Simulation summary

## β-copper monochloride
revPBE results
V/N: 22 Å³/atom
lab value: volume = 21.25 Å³/atom (diffraction)

## orthorhombic AlIn<sub>3</sub>P<sub>2</sub>As<sub>2</sub> (space group Pmm2), +1.5% isotropic strain within the (001) plane
LDA results
calculated band gap: 0.3 eV

## cubic perovskite cesium cadmium trichloride, +3% isotropic strain within the (001) plane
PBE results
V/N: 31 Å³/atom
lab value: unstrained CsCdCl3 (Pm-3m): volume = 28.12 Å³/atom (diffraction)

## MoSi2-type AlAu<sub>2</sub> (space group I4/mmm)
PBE+D3(BJ) results
remark: without LO-TO splitting
maximum zone-center phonon frequency (no LO-TO splitting): 207 cm^-1

## In3Ga2AlAs6 (space group P3m1)
PET-OMat-S (machine-learned potential) results
remark: without LO-TO splitting
maximum zone-center phonon frequency (no LO-TO splitting): 339 cm^-1

## HfSi (space group Cmmm), on the lattice of TiSi
PET-MAD-S 1.6 (machine-learned potential) results
remark: without LO-TO splitting
maximum zone-center phonon frequency (no LO-TO splitting): 409 cm^-1

## orthorhombic AgMo (space group Cmmm), -0.8% isotropic strain within the (100) plane
PET-OMat-S (machine-learned potential) results
E<sub>strain</sub>: 0.449 meV/atom
average of the two in-plane principal stresses (tension taken as positive): -0.387 GPa

## hexagonal Mo<sub>3</sub>TaS<sub>6</sub>Te<sub>2</sub> (space group P-6m2)
PBE+D3(BJ) results
density of states within about 0.4 eV of the Fermi energy: 0.227 states/eV per atom

## orthorhombic Si<sub>3</sub>Ge<sub>2</sub>C<sub>3</sub> (space group Cmm2), +1.5% isotropic strain within the (001) plane
PBEsol results
remark: doubtful: the gap is so narrow that the bands may be crossed or inverted
calculated lowest direct band-gap energy E<sub>dir</sub>: 0.114 eV

## rhombohedral Al<sub>7</sub>Cu (space group R-3m)
revTPSS results
calculated band gap: 0.0 eV

## YLuSi2O7 (space group C2)
PBE results
shortest O–neighbor distance in the first coordination shell: 1.640 Å
maximum first-shell bond length around oxygen: 1.650 Å

## tetragonal Ni<sub>8</sub>CAs (space group P4/mmm)
MACE-MPA-0 (machine-learned potential) results
V/N: 13 Å³/atom

## tetragonal Cd<sub>2</sub>SrPAs (space group P4mm)
HSE03 results
calculated lowest direct band-gap energy E<sub>dir</sub>: 1.276 eV

## tetragonal InBAl<sub>2</sub>N<sub>4</sub> (space group P-42m)
PBEsol results
calculated band gap: 2.0 eV

## trigonal CuRb<sub>2</sub>SbCl<sub>6</sub> (space group P-3m1)
PET-OMat-S (machine-learned potential) results
lowest ω<sub>opt</sub>(Γ) (< 0 if imaginary): -58.89 cm^-1

## rhombohedral InGaNAs (space group R3m), P = 4 GPa
PBE+rVV10L results
density of states within about 0.2 eV of the Fermi energy: 0.244 states/eV per atom